DFT results

As measured, unstrained ZrPo (P63/mmc) has a volume of 24.30 Å³/atom (diffraction). r²SCAN gives ZrPo [P63/mmc] (+0.5% [1-100] uniaxial strain) a volume per atom of 26 Å³ per atom.